tetragonal Y2BiO2 [I4/mmm, no. 139] by MACE-MPA-0 (machine-learned potential) => Hill shear modulus 26.59 GPa, Young's modulus E in the Hill approximation 70.47 GPa, elastic constant C11 109.7 GPa, elastic constant C12 68.91 GPa, elastic constant C13 36.77 GPa, elastic constant C33 105.9 GPa
cubic Fr2PdF6 [Fm-3m, no. 225] by PET-MAD-S 1.6 (machine-learned potential) => K0 34 GPa
orthorhombic TiCr2NbO8 [C222, no. 21] by HSEsol => net magnetization 0.4 μB/atom
Co5Fe [Cmmm] by DFT (PBEsol) => net magnetization 1.8 μB/atom
BeCd6Te7 [R3], on the lattice of BeHg6Te7 by PET-OMAD-S (machine-learned potential) => elastic constant C44 13.44 GPa, Poisson's ratio from the Hill-averaged bulk and shear moduli 0.333, longitudinal sound speed in the polycrystalline material 3.258 km s⁻¹, polycrystalline transverse sound velocity 1.631 km s⁻¹, Debye temperature from elastic constants 171.0 K
chalcopyrite copper gallium telluride, +3% uniaxial strain along [100] by DFT (PBEsol) (remark: doubtful: the gap is so narrow that the bands may be inverted) => mh* (harmonic average over directions) 0.084 m_0; vs experiment: CuGaTe2 (I-42d): hole mass = 0.65 m_e (powder, doped, 300 K, density-of-states mass from measured Seebeck and Hall data)
tetragonal VNi [I41/amd, no. 141] by r2SCAN meta-GGA => volume per atom 12 Å³ per atom
MnWB [P4/mbm], on the lattice of MoWB by DFT (PBEsol) => elastic constant C13 60.87 GPa, elastic constant C33 249.2 GPa, elastic constant C44 106.8 GPa, largest local magnetic moment (spin contribution) 1.624 μ_B, Poisson's ratio from the Hill-averaged bulk and shear moduli 0.197, longitudinal sound speed in the polycrystalline material 4.971 km s⁻¹
rhombohedral SnCd3SeTe3 [R3m, no. 160] by LAK => average electron effective mass 0.16 m_0
tetragonal V2Ru3 [I4/mmm, no. 139] by r2SCAN meta-GGA => enthalpy of formation -0.2 eV per atom
orthorhombic Nb4N3 [Cmmm, no. 65] by HSE06 hybrid DFT => DOS within ~0.2 eV of EF 0.331 states/eV per atom
trigonal TiMo3V2N6 [P3m1, no. 156] by r²SCAN+rVV10 => DOS within ~0.4 eV of EF 0.460 states/eV per atom